First-principles data

Q: What does r²SCAN+rVV10 give for LiGeTe2 (P2/m)?
A: The shear elastic modulus is 15 GPa and the tensile modulus is 38 GPa.

Q: What does r²SCAN+rVV10 give for the titanium molybdenum cobalt silicide TiMoCo2Si2 (No. 122)?
A: The shear elastic modulus is 119 GPa and the tensile modulus is 300 GPa.

Q: What does r2SCAN meta-GGA give for Zr3SiC2 (No. 194)?
A: The shear elastic modulus is 120.2 GPa and the tensile modulus is 294 GPa.

Task: estimate the r2SCAN meta-GGA result for Mo4Co4Si7 (I4/mmm) (no spin).
Answer: shear elastic modulus 125 GPa and tensile modulus 322 GPa

Task: estimate the r2SCAN meta-GGA result for Ca3Al2Si3O12 (Ia-3d).
Answer: shear elastic modulus 109 GPa and tensile modulus 269 GPa
When it is measured, the shear modulus is 108.9 GPa (cubic garnet, single crystal, Brillouin spectroscopy).

Task: estimate the r²SCAN+rVV10 result for the sodium magnesium tungsten oxide Na4MgWO6 (No. 2).
Answer: shear elastic modulus 63 GPa and tensile modulus 154 GPa

Task: estimate the r2SCAN meta-GGA result for Mn6IrAl (Amm2).
Answer: shear elastic modulus 66 GPa and tensile modulus 165 GPa

Task: estimate the r2SCAN meta-GGA result for VPd2Cu intermetallic (No. 139).
Answer: shear elastic modulus 79 GPa and tensile modulus 205 GPa

Task: estimate the r2SCAN meta-GGA result for the vanadium molybdenum gallium boride VMo2GaB4 (No. 47).
Answer: shear elastic modulus 96.1 GPa and tensile modulus 257 GPa

Q: What does r²SCAN+rVV10 give for BiZn2Mn2GaTe4 (Pmn21)?
A: The shear elastic modulus is 18 GPa and the tensile modulus is 49 GPa.

Q: What does r2SCAN meta-GGA give for the potassium manganese phosphide KMnP (No. 194)?
A: The shear elastic modulus is 22 GPa and the tensile modulus is 55 GPa.

Task: estimate the r²SCAN+U result for Li3Fe(O2)3 (P6322).
Answer: shear elastic modulus 36 GPa and tensile modulus 94 GPa

Task: estimate the r2SCAN meta-GGA result for the calcium magnesium silicide CaMgSi (No. 216).
Answer: shear elastic modulus 32 GPa and tensile modulus 78 GPa

Q: What does r2SCAN meta-GGA give for CuAlTe2 (I-42d)?
A: The shear elastic modulus is 27 GPa and the tensile modulus is 70 GPa.

Q: What does r2SCAN meta-GGA give for Fe11Ni9Si12 (Amm2)?
A: The shear elastic modulus is 78 GPa and the tensile modulus is 205 GPa.

Q: What does r²SCAN+U give for CoPO4 (Pnma)?
A: The shear elastic modulus is 56 GPa and the tensile modulus is 130 GPa.

Task: estimate the r2SCAN meta-GGA result for MoZn5 (Cmmm).
Answer: shear elastic modulus 68 GPa and tensile modulus 173 GPa

Task: estimate the r2SCAN meta-GGA result for NiCu3 intermetallic (No. 221).
Answer: shear elastic modulus 59 GPa and tensile modulus 159 GPa

Task: estimate the r²SCAN+U result for Co5AsO8 (R-3m).
Answer: shear elastic modulus 68 GPa and tensile modulus 180 GPa

Task: estimate the r²SCAN+rVV10 result for the calcium cobalt bismuth nitride Ca8CoBi3N3 (No. 123).
Answer: shear elastic modulus 48.1 GPa and tensile modulus 114 GPa

Task: estimate the r²SCAN+rVV10 result for the indium aluminum telluride InAlTe3 (No. 9).
Answer: shear elastic modulus 15 GPa and tensile modulus 38 GPa

Task: estimate the r²SCAN+U result for CuCd2O3 (Immm).
Answer: shear elastic modulus 38 GPa and tensile modulus 104 GPa

Q: What does r2SCAN meta-GGA give for γ′-TiNi3?
A: The shear elastic modulus is 107 GPa and the tensile modulus is 276 GPa.

Q: What does r2SCAN meta-GGA give for the zirconium manganese germanide Zr2Mn3Ge (No. 194)?
A: The shear elastic modulus is 81 GPa and the tensile modulus is 189 GPa.

Q: What does r2SCAN meta-GGA give for the nickel chromium sulfide Ni2CrS4 (No. 74)?
A: The shear elastic modulus is 42 GPa and the tensile modulus is 107 GPa.

Q: What does r²SCAN+U give for SrLuCuFeO5 (No. 99)?
A: The shear elastic modulus is 66 GPa and the tensile modulus is 169 GPa.

Q: What does r²SCAN+rVV10 give for CaMg3Cd2Bi4 intermetallic (No. 10)?
A: The shear elastic modulus is 18 GPa and the tensile modulus is 48 GPa.

Q: What does r²SCAN+rVV10 give for Cs4Pb8Sn intermetallic (No. 107)?
A: The shear elastic modulus is 3 GPa and the tensile modulus is 8 GPa.

Q: What does DFT (PBEsol) give for KSr2RuNb2O9 (P2/m)?
A: The shear elastic modulus is 99 GPa and the tensile modulus is 253 GPa.

Q: What does r2SCAN meta-GGA give for NaCl-type CaTe?
A: The shear elastic modulus is 26 GPa and the tensile modulus is 65 GPa.

Q: What does r2SCAN meta-GGA give for NiPd5 intermetallic (No. 187)?
A: The shear elastic modulus is 61 GPa and the tensile modulus is 165 GPa.

Task: estimate the r²SCAN+rVV10 result for CuAu-ordered InAlAs2.
Answer: shear elastic modulus 35 GPa and tensile modulus 91 GPa